Calculated properties

ordered NbAs₀.₅P₀.₅ (No. 7), uniaxial strain ∥ [001]: +0.75% | PBE | computed band-gap energy 0.00 eV
w-BN (P63mc) | GW (G0W0 from PBE) | computed band-gap energy 6.82 eV; vs experiment: BN (phase not stated): band gap 6.4 eV (300 K, indirect)
ordered PbS₀.₅Se₀.₂₅Te₀.₂₅ (No. 10), -1.5% (001) biaxial strain | LDA | computed band-gap energy 0.00 eV
SnCdO₂ (No. 8), Cm ordering, 100% unlike pairs | revPBE+D3(BJ) | computed band-gap energy 0.84 eV
SnSi₁₃ (No. 146) | r2SCAN | computed band-gap energy 0.77 eV
AgCuGa₂Se₄ (No. 82), -1% (001) biaxial strain | RPBE+D3 | computed band-gap energy 0.28 eV
NaCl-type rubidium hydride | GW (G0W0 from PBE) | computed band-gap energy 5.12 eV; vs experiment: optical gap 4.91 eV (at an unstated temperature, by optical transmission)
AlSbO4 (P63mc) | r2SCAN | computed band-gap energy 3.23 eV
WTaSe₃Te (No. 156), uniaxial strain ∥ [112̄0]: -0.8% | PBE+D3(BJ) | computed band-gap energy 0.00 eV
ordered W₀.₂₅Mo₀.₇₅Te₂ (No. 44), pressurized to 1.5 GPa | rev-vdW-DF2 | computed band-gap energy 0.62 eV
AlBN₂ (No. 156), -2.4% (0001) biaxial strain | GW (G0W0 from PBE) | computed band-gap energy 5.22 eV
GeSi₂O₆ (No. 21) | HSE06@PBE | computed band-gap energy 6.40 eV
Ga₂AlAs₃ (No. 115), +1.5% (110) biaxial strain | TPSS | computed band-gap energy 0.79 eV
ZrI₄ (zirconium(IV) iodide) (No. 215), biaxially strained by +2% in the (001) plane, cell otherwise fixed | PBE0@PBE | computed band-gap energy 4.43 eV
TaMoN₂ (No. 164), +1.6% (101̄0) biaxial strain | PBEsol | computed band-gap energy 0.00 eV
Rb₃In (No. 225), pressurized to 6 GPa | PBE | computed band-gap energy 0.00 eV